DFT results

La2Se3 (R-3c) by PBEsol (remark: without LO-TO splitting) -> top optical phonon 176 cm⁻¹
ordered VGe0.25Sn0.75 (Amm2) by PBEsol -> lowest optical phonon at the zone centre (negative if imaginary) -40.84 cm⁻¹
In6P4SbAs (Cm) by r2SCAN -> volume 27.7 Å³ per atom
ordered SrS0.5Te0.5 (R-3m) by M06-SX -> calculated smallest direct gap 3.117 eV
In2B3P2Sb3 (Imm2) by PBEsol -> energy of formation 0.26 eV per atom
PbBeN2 (I-42d) by PBEsol -> lowest optical phonon at the zone centre (negative if imaginary) 115.3 cm⁻¹
MnNiF6 (R-3) by TASK -> net moment 0.62 μB per atom [experimental value: saturation moment per atom 0.569 μB (LiSbF6 type, 4.2 K, magnetization vs 1/H)]
HfGe3O8 (P2/m) by r2SCAN+D3(BJ) -> energy of formation -2.29 eV per atom
CsH2I (Pmmn) by PBEsol+D3 (remark: without LO-TO splitting) -> top optical phonon 4083 cm⁻¹
Si4GeSn3 (Pmm2), at 1 GPa by rev-vdW-DF2 -> calculated band gap 0.00 eV
Sr2P2O2S3 (C2/m) by MACE-MPA-0+D3(BJ) (machine-learned potential) -> energy of formation -1.64 eV per atom
Rh2YCa (P4/mmm) by r2SCAN -> Drude plasma energy (mean over directions) 5.750 eV, Drude plasma energy (in the basal plane) 5.823 eV, Drude plasma energy (along c) 5.602 eV, resistivity times mean free path, ρλ (mean over directions) 12.90 10⁻¹⁶ Ω m², resistivity times mean free path, ρλ (in the basal plane) 12.55 10⁻¹⁶ Ω m², resistivity times mean free path, ρλ (along c) 13.69 10⁻¹⁶ Ω m²
Ni2LaP2 (I4/mmm), at 7.5 GPa by MS0 (remark: doubtful: the cell isn't fully relaxed) -> volume 14.4 Å³ per atom [experimental value: Ni2LaP2 (I4/mmm) at ambient pressure: volume 15.47 Å³/atom (diffraction)]
inverse Heusler Fe2CoSi (F-43m), +0.75% biaxial strain in the (001) plane by HISS -> calculated band gap 0.00 eV
SnTiZr (P4/nmm) by vdW-DF3-opt2 (remark: doubtful: it includes the strain energy of another functional's geometry) -> energy of formation -0.47 eV per atom
In4AuPd2 (C2/m), +3% shear strain between [010] and [001] by MACE-MPA-0 (machine-learned potential) -> lowest optical phonon at the zone centre (negative if imaginary) 50.36 cm⁻¹